Calculated properties

When a Zn_Al center (site 4 of 4) in Al₄P₃As (Pm) (Zn doping level: 6.25%) is calculated with LDA, the computed largest eigenvalue gap in the neighborhood of the Fermi level is 1.512 eV and the computed energy of the lowest unoccupied state relative to the highest occupied state is 0.000 eV.
In experiments on undoped RuS2 (Pa-3), the band gap is 1.4 eV. When an I_S center in pyrite-type RuS₂ (1 of 32 replaced) is calculated with r2SCAN+rVV10, the computed largest eigenvalue gap in the neighborhood of the Fermi level is 0.470 eV and the computed energy of the lowest unoccupied state relative to the highest occupied state is 0.000 eV.
We ran PBEsol on a La_Sr center in SrGaGeH (P3m1) (1 of 9 replaced) and found that its computed largest eigenvalue gap in the neighborhood of the Fermi level is 0.313 eV and its computed energy of the lowest unoccupied state relative to the highest occupied state is 0.000 eV.
We ran r2SCAN on Ga substituting for Si (site 4 of 13) in Ge3Si13 (P1) (1 in 26) and found that its computed largest eigenvalue gap in the neighborhood of the Fermi level is 0.471 eV and its computed energy of the lowest unoccupied state relative to the highest occupied state is 0.000 eV.
In the lab, undoped SiO2 (α-quartz, P3121) shows a band gap of 8.9 eV. When a neutral V_O center (site 1 of 2) in SiO₂ (P2₁3) (24 atoms per supercell) is calculated with PBEsol, the computed largest eigenvalue gap in the neighborhood of the Fermi level is 5.658 eV and the computed energy of the lowest unoccupied state relative to the highest occupied state is 5.658 eV.
We ran PBE0 on In₆Ga₂Se₅S₃ (Pm) and found that its computed largest eigenvalue gap in the neighborhood of the Fermi level is 2.079 eV and its computed energy of the lowest unoccupied state relative to the highest occupied state is 2.079 eV.
When GaAl₂As₃ (P3m1) (+1% biaxial strain in the (0001) plane ({111} of the parent cubic lattice)) is calculated with HSE06, the computed largest eigenvalue gap in the neighborhood of the Fermi level is 1.841 eV and the computed energy of the lowest unoccupied state relative to the highest occupied state is 1.841 eV.
We ran HSE03 on HfSiC₂ (P1) and found that its computed largest eigenvalue gap in the neighborhood of the Fermi level is 1.284 eV and its computed energy of the lowest unoccupied state relative to the highest occupied state is 1.284 eV.
When LaRhO3 (Pnma) is measured, the band gap is 1.6 eV. When LaRhO3 (Pnma) is calculated with optB88-vdW, the computed largest eigenvalue gap in the neighborhood of the Fermi level is 0.555 eV and the computed energy of the lowest unoccupied state relative to the highest occupied state is 0.555 eV.
When Sc₂GeSiO₇ (Cm) is calculated with mBJ, the computed largest eigenvalue gap in the neighborhood of the Fermi level is 5.766 eV and the computed energy of the lowest unoccupied state relative to the highest occupied state is 5.766 eV.
We ran PBE on a Ge_Ga center (next to 4 As) in Ga₃AlPAs₃ (Cm) (Ge doping level: 16.7%) and found that its computed largest eigenvalue gap in the neighborhood of the Fermi level is 0.368 eV and its computed energy of the lowest unoccupied state relative to the highest occupied state is 0.000 eV.
We ran HSE06+D3(BJ)-ATM on a neutral V_Sn center (site 5 of 5) in MgSn₅O₆ (Cm) (36 atoms per supercell) and found that its computed largest eigenvalue gap in the neighborhood of the Fermi level is 1.126 eV and its computed energy of the lowest unoccupied state relative to the highest occupied state is 0.000 eV.
We ran HSE03 on a freestanding sheet of Hf₃S₄Se₂ and found that its computed largest eigenvalue gap in the neighborhood of the Fermi level is 1.490 eV and its computed energy of the lowest unoccupied state relative to the highest occupied state is 1.490 eV.
In experiments on undoped Ba2ZrTiO6 (alloy, Pm-3m), the band gap is 3.3 eV (diffuse reflectance). We ran r2SCAN on a N_O center in Ba₂ZrTiO₆ (Fm-3m) (1 of 24 replaced) and found that its computed largest eigenvalue gap in the neighborhood of the Fermi level is 1.783 eV and its computed energy of the lowest unoccupied state relative to the highest occupied state is 0.000 eV.
When HfZrO₄ (P2₁/m) is calculated with PBE, the computed largest eigenvalue gap in the neighborhood of the Fermi level is 4.260 eV and the computed energy of the lowest unoccupied state relative to the highest occupied state is 4.260 eV.
When Mg0.2Zn0.8O (wurtzite, P63mc) is measured, the band gap is 3.58 eV (film, 300 K, UV-Vis transmittance and reflectance). When a neutral V_O center (site 4 of 5) in MgZn₄O₅ (R3m) (30 atoms per supercell) is calculated with HSE06@PBE, the computed largest eigenvalue gap in the neighborhood of the Fermi level is 2.192 eV and the computed energy of the lowest unoccupied state relative to the highest occupied state is 2.192 eV.
When a Sb_Ge center in Na₂GeO₃ (Cmc2₁) (1 of 6 replaced) is calculated with PBEsol, the computed largest eigenvalue gap in the neighborhood of the Fermi level is 1.783 eV and the computed energy of the lowest unoccupied state relative to the highest occupied state is 0.104 eV.
When InGa₂AlO₆ (R3) is calculated with HSE06@PBE, the computed largest eigenvalue gap in the neighborhood of the Fermi level is 4.332 eV and the computed energy of the lowest unoccupied state relative to the highest occupied state is 4.332 eV.
We ran PBE0@PBE on a neutral V_O center (site 4 of 4) in Mg₅ZnO₆ (Cmmm) (24 atoms per supercell) and found that its computed largest eigenvalue gap in the neighborhood of the Fermi level is 3.293 eV and its computed energy of the lowest unoccupied state relative to the highest occupied state is 3.293 eV.
When a Mg_Ag center in Rb₂AgSb (Cmcm) (Mg doping level: 12.5%) is calculated with HSE06, the computed largest eigenvalue gap in the neighborhood of the Fermi level is 1.243 eV, the computed energy of the lowest unoccupied state relative to the highest occupied state is 0.000 eV, the cell spin magnetic moment is 1 μ_B and the max. atomic spin moment m_s is 0.029 μ_B.
When undoped CuInSe2 (tetragonal, I-42d) is measured, the band gap is 1.01 eV (direct). When a Zn_In center in chalcopyrite CuInSe₂ (I-42d) (1 of 8 replaced) is calculated with r2SCAN, the computed largest eigenvalue gap in the neighborhood of the Fermi level is 0.210 eV and the computed energy of the lowest unoccupied state relative to the highest occupied state is 0.000 eV.
When AlN (P63mc) is measured, the band gap is 6.2 eV (2H, 300 K). We ran HSE06@PBE on wurtzite AlN and found that its computed largest eigenvalue gap in the neighborhood of the Fermi level is 5.726 eV and its computed energy of the lowest unoccupied state relative to the highest occupied state is 5.726 eV.
When a neutral Ge vacancy (site 2 of 3) in GeSi3 (P1) (24-atom cell) is calculated with HSE06 (remark: doubtful: the cell, or its vacuum, may be too small for this result), the computed largest eigenvalue gap in the neighborhood of the Fermi level is 0.786 eV and the computed energy of the lowest unoccupied state relative to the highest occupied state is 0.786 eV.
We ran HSE03 on a freestanding sheet of W₂MoS₄Se₂ and found that its computed largest eigenvalue gap in the neighborhood of the Fermi level is 1.929 eV and its computed energy of the lowest unoccupied state relative to the highest occupied state is 1.929 eV.